Q: What does PET-MAD-S 1.6+D3(BJ) (machine-learned potential) give for CsK₂Cl₃ (space group P3̄m1, trigonal)?
A: The volume is 34 Å³ per atom.

Task: estimate the r²SCAN result for SrPdAs (space group P63/mmc).
Answer: volume 24 Å³ per atom

Q: What does PBEsol give for Au2ZnSiTe4 (space group I-42m)?
A: The volume is 29 Å³ per atom.

Q: What does r²SCAN give for LaC₈ (space group P6/mmm, hexagonal)?
A: The volume is 11 Å³ per atom.

Q: What does BEEF-vdW give for Ag2ZnGeS4 (space group Pc)?
A: The volume is 23 Å³ per atom.

Q: What does HSE06 give for ZrTaSi (space group I4/mmm)?
A: The volume is 18 Å³ per atom.

Task: estimate the SOGGA11 result for LaYS₂ (space group P4/mmm, tetragonal).
Answer: volume 23 Å³ per atom

Task: estimate the HSE06 result for Sn₇C (space group Pmm2, orthorhombic).
Answer: volume 29 Å³ per atom

Task: estimate the PBEsol result for Al5P4As (space group I-4).
Answer: volume 21 Å³ per atom

Task: estimate the MACE-MPA-0 (machine-learned potential) result for CoAlCu (space group I4mm, tetragonal).
Answer: volume 12 Å³ per atom

Task: estimate the r²SCAN result for TiPd (space group P4/nmm, tetragonal).
Answer: volume 16 Å³ per atom
In experiments on TiPd (Pm-3m), the volume is 16.08 Å³/atom (diffraction).

Q: What does r2SCAN+rVV10 give for WO₂Cl₂ (space group Pmc2₁, orthorhombic)?
A: The volume is 24 Å³ per atom.

Task: estimate the HSE06 result for Ce₂Zn₂Al₄SiGe (space group Amm2, orthorhombic) (remark: doubtful).
Answer: volume 19 Å³ per atom

Q: What does N12 give for NbNi₂ (space group C2/m, monoclinic)?
A: The volume is 13 Å³ per atom.

Task: estimate the r²SCAN result for Ba₂BiSbO₅ (space group P2₁, monoclinic).
Answer: volume 18 Å³ per atom

Q: What does PBE0 give for AgCa₂GaSe₄ (space group I4̄2m, tetragonal)?
A: The volume is 30 Å³ per atom.

Task: estimate the MACE-MPA-0 (machine-learned potential) result for Sr₂NiCu (space group R3m, rhombohedral).
Answer: volume 31 Å³ per atom

Task: estimate the r²SCAN result for Ag₂Ge₂Si₂As₅P (space group P1, triclinic).
Answer: volume 23 Å³ per atom

Q: What does MACE-MPA-0 (machine-learned potential) give for Ba2IrZnO6 (space group Fm-3m) (at 12 GPa) (remark: not the ground state)?
A: The volume is 13 Å³ per atom.

Task: estimate the SCAN+rVV10 result for Ti₂O (space group Pnnm, orthorhombic).
Answer: volume 12 Å³ per atom

Task: estimate the LDA result for TiMn₂Ga (space group Fm3̄m, cubic) (+2.4% biaxial strain in the (001) plane).
Answer: volume 12 Å³ per atom

Q: What does PBEsol give for Lu₄NO₃ (space group Pm3̄m, cubic)?
A: The volume is 13 Å³ per atom.

Q: What does r²SCAN give for Ga₃Al₂P₃As₂ (space group R3m, rhombohedral)?
A: The volume is 21 Å³ per atom.

Task: estimate the vdW-DF-cx result for CaH4S2Br2 (space group C2/m).
Answer: volume 20 Å³ per atom

Task: estimate the SevenNet-0 (machine-learned potential) result for AgPS (space group Pnma, orthorhombic) (at 4.5 GPa).
Answer: volume 19 Å³ per atom

Q: What does rVV10 give for Mg₃S₂Se (space group Immm, orthorhombic)?
A: The volume is 19 Å³ per atom.

Q: What does PET-OMAD-S+D3(BJ) (machine-learned potential) give for Br₂ICl (space group C2/m, monoclinic)?
A: The volume is 29 Å³ per atom.

Q: What does rVV10 give for HfSe₃ (space group P2₁/m, monoclinic) (+1.5% uniaxial strain along [010])?
A: The volume is 25 Å³ per atom.

Task: estimate the r2SCAN+D4 result for RbNaZn₂P₂ (space group P4mm, tetragonal).
Answer: volume 22 Å³ per atom

Task: estimate the HSE06 result for Ga3Al2PAs4 (space group R3m) (-0.8% uniaxial strain along [11-20]).
Answer: volume 22 Å³ per atom

Task: estimate the r²SCAN result for Cd₅STe₄ (space group I4̄m2, tetragonal).
Answer: volume 33 Å³ per atom

Task: estimate the r²SCAN result for TiAu₃ (space group I4/mmm, tetragonal).
Answer: volume 17 Å³ per atom